{"compound": "trigonal In2GaAl3N6", "space_group": "P3m1", "method": "PBEsol0", "calculated band-gap energy [eV]": 2.81}
{"compound": "AlBP2", "space_group": "R3m", "method": "SevenNet-l3i5 (machine-learned potential)", "B0 [GPa]": 101}
{"compound": "rutile-type WO2", "method": "GGA-PBEsol", "V/N [Å3/atom]": 10.9, "experimental value": "WO2 (P21/c): volume 11.09 Å³/atom (diffraction)"}
{"compound": "orthorhombic ZrCr3N4", "space_group": "Cmmm", "system": "at 3 GPa", "method": "GGA-PBE", "calculated band-gap energy [eV]": 0.00}